VNi6Rh2 (C2/m) | r2SCAN meta-GGA | J_s: 0.47 T | electron spin polarisation at ε_F: -32 %
Pt2AuAl2 (P4/mbm) | r2SCAN meta-GGA | ε″ (interband, 0.5 eV): 48 | ε″ (interband, 0.75 eV): 29 | ε″ (interband, 1 eV): 27 | ε″ (interband, 1.25 eV): 23 | ε″ (interband, 1.5 eV): 18 | ε″ (interband, 2 eV): 18
Cs2MoI4Cl2 (P-1) | HSE06 hybrid DFT | computed band-gap energy: 0.33 eV
Na3Mg2NpS6 (C2/m) | r2SCAN meta-GGA | electron density-of-states effective mass: 7.7 m₀ | conduction band effective density of states N_c at 300 K: 5.4e+20 cm⁻³ | splitting between the lowest CB and the next like-spin CB: 0.00 eV | effective mass (holes): 6.9 m₀ | valence band DOS mass: 7.4 m₀ | effective valence band density of states (300 K): 5e+20 cm⁻³
Co5RhAl6 (Cmmm) | r2SCAN meta-GGA | logarithmic derivative of the magnetic moment with respect to volume: 4.93 | K: 176 GPa
Na3NbF8 (C2/c) | r2SCAN shifted to the HSE06 gap | lowest photon energy with direct absorption coefficient α_dir ≥ 1 μm⁻¹: 6.60 eV | computed excess of the optical onset over the energy gap: 0.35 eV | lowest photon energy with direct absorption coefficient α_dir ≥ 10 μm⁻¹: 7.34 eV | α_direct at λ = 589 nm: 0.00 per μm | ideal PCE at 0.5 μm absorber thickness (direct transitions only): 0.0 %
Y2PTe (R-3m) | r2SCAN+rVV10 | atomic volume: 25.7 A^3/atom
Y6WO12 (R-3) | r2SCAN meta-GGA | elastic constant C15: 6.8 GPa
SrLa2Co (R3m) | r2SCAN meta-GGA | G-modulus: 8.0 GPa | Young's modulus (Y): 21.4 GPa | Poisson's ratio ν: 0.34 | density ρ: 4.79 g/cm3 | K: 21.0 GPa | universal anisotropy index A^U: 0.67
C11H16N2O2S (P-1) | r2SCAN+rVV10 | n(N 2p) per atom summed over filled states: 3.4 | DOS-weighted average of E − E_VBM over occupied N 2p states: -4.66 eV | n(S 3p) per atom summed over filled states: 1.4 | DOS-weighted average of E − E_VBM over occupied S 3p states: -7.51 eV
C14H17BF2N4 (P-1) | r2SCAN+rVV10 | hole effective mass along a direction 7° from [1−11]: 1.1 m₀ | m_h* (12° from a): 22 m₀
Y2SiO5 (Pnma) | HSE06 hybrid DFT | computed direct band gap: 6.36 eV | computed E_g^SOC: 6.07 eV [expt.: Y2SiO5 (C2/c): optical gap = 6.69 eV (8 K)]